DFT results

formula  symmetry  system  theory  remark  result  experiment
tetragonal LiPt6Mg  P4/mmm  fixed LiPt6Zn cell  PBEsol  -  N(E) within ~0.2 eV of EF 0.711 states/eV per atom  -
Lu2ScAlO6  P4/mmm  -  PBE  -  V/N 11.3 Å³/atom  -
Li2TiF6  P42/mnm  -1.5% biaxial strain in the (001) plane  PET-MAD-S 1.6 (machine-learned potential)  -  lowest zone-centre optic mode frequency (negative when imaginary) 59.31 cm⁻¹  -
tetragonal ordered KMg0.5Hg0.5Br3  P4/mmm  at p = 4.5 GPa  MACE-MPA-0 (machine-learned potential)  -  V/N 29.4 Å³/atom  -
tetragonal ordered In0.5Al0.5P  P-4m2  -  GW (G0W0 from PBE)  -  computed lowest direct band-gap energy E_dir 2.327 eV  In0.5Al0.5P (zincblende random alloy, F-43m): smallest direct gap 2.6 eV (film, low-temperature optical absorption)
Sn2GeTe3  P-3m1  -1% biaxial strain in the (0001) plane  MS2  doubtful  strain energy per atom 1.398 meV per atom  -
antifluorite Be2Si  -  (001) plane strained biaxially by +1%, remaining dimensions unchanged  RPBE+D3  -  N(E) within ~0.2 eV of EF 0.137 states/eV per atom; strain energy per atom 1.543 meV per atom; average in-plane stress (σxx + σyy)/2 (tensile > 0) 2.042 GPa  -
hexagonal LaAgO2  P-6m2  biaxially strained by -4.5% in the (0001) plane  PET-OMat-S (machine-learned potential)  -  strain energy per atom 35.15 meV per atom; average in-plane stress (σxx + σyy)/2 (tensile > 0) -7.740 GPa  -
zinc-blende InAs  F-43m  -  PBE  -  V/N 29.6 Å³/atom  volume 27.79 Å³/atom (diffraction)
rhombohedral MgIrAs2  R3m  at p = 6 GPa  PET-MAD-S 1.6 (machine-learned potential)  -  V/N 21.8 Å³/atom  -
LiScCl4  -  free-standing 2D crystal  HSE06  -  valence band maximum below the vacuum level 8.82 eV  -
orthorhombic NbRuCo  Imma  -  PBEsol  -  E_f -0.12 eV atom⁻¹  -
trigonal PbHgS2  P3m1  -  LDA  -  V/N 28.5 Å³/atom  -
hexagonal ordered W0.5Mo0.5Co3  P-6m2  at p = 10 GPa  PBE  -  magnetic moment 0.22 μB/atom  -
monoclinic Mg2GeTiO6  Cc  -  r2SCAN  -  calculated density 3.654 g/cm³; mean nearest-neighbour distance 1.817 angstrom; unit-cell edge length a 10.70 angstrom; unit cell dimension b 8.872 angstrom; unit cell dimension c 5.549 angstrom; interaxial angle β in the conventional cell 113.8 °  -
rhombohedral V5CN4  R-3m  biaxially strained by -2% in the (11-20) plane  r2SCAN  -  N(E) within ~0.2 eV of EF 0.677 states/eV per atom; strain energy per atom 13.90 meV per atom; average in-plane stress (σxx + σyy)/2 (tensile > 0) -12.85 GPa  -